Calculations on GaBi [Fm-3m] with HISS yield a theoretical band gap of 0.0 eV. With HSE06, we obtain for In2AlN3 [P-3m1] (at 9 GPa) a theoretical band gap of 2.6 eV. Calculations on Na2PdPtP2S8 [Fmmm] with r2SCAN+D3(BJ)-ATM yield a theoretical band gap of 1.2 eV. Calculations on wurtzite-derived Zn2PN3 (under biaxial strain of -2% in the (010) plane) with B1WC yield a theoretical band gap of 4.2 eV. Measurements on unstrained Zn2PN3 (Cmc21) find a band gap of 4.2 eV (powder, N K-edge X-ray emission and absorption spectroscopy). With HSE06, we obtain for Ba2Tl2O5 [Ima2] (under biaxial strain of -2.4% in the (001) plane) a theoretical band gap of 0.2 eV. With HLE16, we obtain for Ca4B2O6BrCl [P3m1] a theoretical band gap of 5.3 eV. Calculations on LiTaIrGa [F-43m] with r2SCAN50 yield a theoretical band gap of 3.7 eV. Calculations on ZrZnAg2 [I-4m2] with HSE06 yield a theoretical band gap of 0.0 eV. With HISS, we obtain for InGa4As2Sb3 [R3m] (remark: doubtful) a theoretical band gap of 0.4 eV. With r2SCAN+D3(BJ), we obtain for Cd3HgSe4 [P-43m] a theoretical band gap of 0.6 eV. With B3PW91, we obtain for In3P2Sb [P3m1] (remark: doubtful: the run may have ended in a false, metastable or unconverged electronic or spin state) a theoretical band gap of 0.3 eV. With WC, we obtain for Ti4TaCo3 [P4/mmm] a theoretical band gap of 0.0 eV. With HSE06, we obtain for SnSi7C8 [P-4m2] a theoretical band gap of 1.9 eV. Calculations on FrCs2I2Br [Cm] with PBEsol yield a theoretical band gap of 3.8 eV. Calculations on MgCuO2 [Cmme] (uniaxial strain ∥ [010]: +1.5%) with rev-vdW-DF2 yield a theoretical band gap of 0.0 eV. With HSE06, we obtain for BaMg2SeS2 [Immm] (+3% uniaxial strain along [001]) a theoretical band gap of 2.7 eV. With HSE06, we obtain for LaTaO4 [Cmc21] a theoretical band gap of 4.9 eV. Calculations on 8H-SiC [P6_3mc] (under biaxial strain of +0.5% in the (0001) plane) with HSE06 yield a theoretical band gap of 2.7 eV. Experiment gives unstrained SiC (8H, P63mc) a band gap of 2.86 eV (indirect, exciton gap). Calculations on TaMoPt6 [P-6m2] with HSE06 yield a theoretical band gap of 0.0 eV. Calculations on LiIO3 [P63] (+1.6% biaxial strain in the (0001) plane, other dimensions held) with HSE06 yield a theoretical band gap of 5.2 eV. Measurements on unstrained LiIO3 (P63) find a band gap of 4.37 eV (room-temperature experimental gap). With HSE12s, we obtain for SrLaAu2P2 [P-3m1] (-3.6% strain along [11-20], no Poisson relaxation) a theoretical band gap of 0.0 eV. Calculations on MnFe2Pt3 [P2/m] (fixed MnFe2Ni3 cell) with rVV10+SOC (remark: doubtful) yield a theoretical band gap of 0.0 eV. Calculations on MoAs2 [C2/m] (+2.25% shear, axes [001] and [010]) with HSE06 yield a theoretical band gap of 0.0 eV. In experiments on unstrained MoAs2 (C2/m), the band gap is 0 eV (a metal, no gap). Calculations on Ba2TeH2 [P-3m1] (at 8 GPa) with HSE06 yield a theoretical band gap of 2.1 eV. Calculations on HfSSe [P3m1] ((0001) biaxial strain, ε∥ = -4.5%, ε⊥ = 0) with HSE12s yield a theoretical band gap of 0.6 eV. Calculations on Pb4SnS3Se2 [Imm2] (-1% biaxial strain in the (100) plane) with evGW@r2SCAN yield a theoretical band gap of 0.2 eV. With PBEsol, we obtain for SrPdP [I4_1md] (uniaxial strain ∥ [100]: -1%) a theoretical band gap of 0.0 eV. Calculations on InAl2N3 [P3m1] with r2SCAN-L yield a theoretical band gap of 1.3 eV. Calculations on Na2AsInTe4 [P2/m] with MVS yield a theoretical band gap of 0.9 eV. Calculations on CdGeSe2 [P4/mmm] with HSE06 yield a theoretical band gap of 0.0 eV. With r2SCAN, we obtain for W2TaAl3 [Cmmm] a theoretical band gap of 0.0 eV. With r2SCAN+rVV10, we obtain for VB2 [P6_3/mmc] a theoretical band gap of 0.0 eV. Experiment gives VB2 (phase not stated) a band gap of 0 eV (metallic, no gap).